rev-vdW-DF2 run on BeBrCl (No. 46) finished: formation energy = -1.4 eV per atom
GGA-PBE run on L21 Ru2FeSi, (110)-oriented surface, 8.3 Å film finished: specific surface energy = 2.2 J/m^2
RPBE run on NiSi2 (Fm-3m), (110) surface, 11.5 Å film finished: work function φ = 4.5 eV [experiment: NiSi2 (Fm-3m): work function = 5.03 eV]
GGA-PBE run on Si2CGe (No. 160), (11-20)-oriented surface, 6.6 Å film (remark: doubtful: it includes the strain energy of another functional's geometry) finished: specific surface energy = 0.5 J/m^2
PET-MAD-S 1.6+D3(BJ) (machine-learned potential) run on fluorite-type strontium fluoride finished: mean atomic volume = 16 A^3/atom [experiment: volume = 16.26 Å³/atom (diffraction)]
r²SCAN run on Pd6Si2Ge (No. 174) (remark: doubtful: it includes the strain energy of another functional's geometry) finished: formation energy = -0.6 eV per atom
LDA run on delta-GaSe (P63mc), sheet, 4 layers finished: electron affinity (EA) = 4.4 eV [experiment: GaSe (phase not stated): electron affinity = 3.35 eV]
GGA-PBEsol run on AlInN2 (No. 160), (11-20)-oriented surface, 4.9 Å film finished: electron affinity (EA) = 4.5 eV
PET-MAD-S 1.6+D3(BJ) (machine-learned potential) run on Al2In2GaAs5 (Pm) finished: Voigt–Reuss–Hill shear modulus = 33.00 GPa, polycrystalline Young's modulus (Hill) = 84.47 GPa, ω_max(Γ) of the simulation cell = 362.8 1/cm, energy relative to the composition-weighted average of In4GaAs5 and Al4GaAs5 in their R3m forms = 7.478 meV per atom
optB86b-vdW run on MoSeTe (R3m), sheet, 2 layers finished: calculated energy gap = 0.7 eV
r²SCAN run on Al4As3Sb (No. 25), Sb-site Te, 1 in 4 (remark: doubtful) finished: cell spin magnetic moment = 0.103 μB, maximum local spin moment = 0.001 μB
GGA-PBEsol run on scandium aluminate (No. 12), (001)-oriented surface, 19.2 Å film finished: ionization potential (IP) = 6.1 eV
GGA-PBE run on Ga2PAs (No. 156), P-site Sn, 1 in 9 finished: calculated largest gap near EF = 0.452 eV, calculated energy separation between the highest filled and lowest empty states = 0.000 eV [experiment: undoped GaP0.5As0.5 (alloy, F-43m): band gap = 2.05 eV]
PBE0@PBE run on In6Ga2Te3Se5 (Pm) finished: calculated energy gap = 1.4 eV
MACE-MPA-0 (machine-learned potential) run on BaSeO4 (Pnma), (100) surface, 9.2 Å film finished: specific surface energy = 0.6 J/m^2
PBEsol+D3 run on InGa2P3 (P3m1), (11-20) surface, 3.9 Å film finished: ionization potential (IP) = 5.6 eV
r²SCAN run on manganese disulfide (No. 205), (001)-oriented surface, 5.4 Å film (remark: doubtful: it includes the strain energy of another functional's geometry) finished: specific surface energy = 0.3 J/m^2
LDA run on Zr3TiSi4 (Pm), In substituting for Si (site 2 of 4), 1 in 16 (remark: doubtful: it includes the strain energy of another functional's geometry) finished: energy of substitution = 2.0 eV
r²SCAN run on ZnSiO3 (C2/m), (100) surface, 11.8 Å film finished: ionization potential (IP) = 6.6 eV
MACE-MPA-0 (machine-learned potential) run on GaAl3O6 (No. 146), neutral O vacancy (site 2 of 2), 40-atom cell, from the pure elements finished: ΔEf = 6.2 eV
GGA-PBE run on SnSi3 (No. 51) finished: formation energy = 0.1 eV per atom
GGA-PBE run on Li4Ga2AlInO8 (No. 5) finished: formation energy = -2.1 eV per atom
r²SCAN run on TaPtS3Te, isolated sheet (remark: doubtful) finished: DOS within ~0.4 eV of EF = 0.418 states/eV per atom
GGA-PBE run on MgH2MoO5 (No. 2) finished: a-axis length = 5.743 Å, unit cell dimension b = 5.866 Å, lattice parameter c = 6.999 Å, volumetric mass density = 3.050 g cm⁻³, average nearest-neighbor distance = 1.542 Å, mean nearest-neighbour (NN) distance of molybdenum for a coordination number of 4 = 1.780 Å [experiment: a = 5.662, b = 5.861, c = 6.869 Å (diffraction, on the paper's own axes)]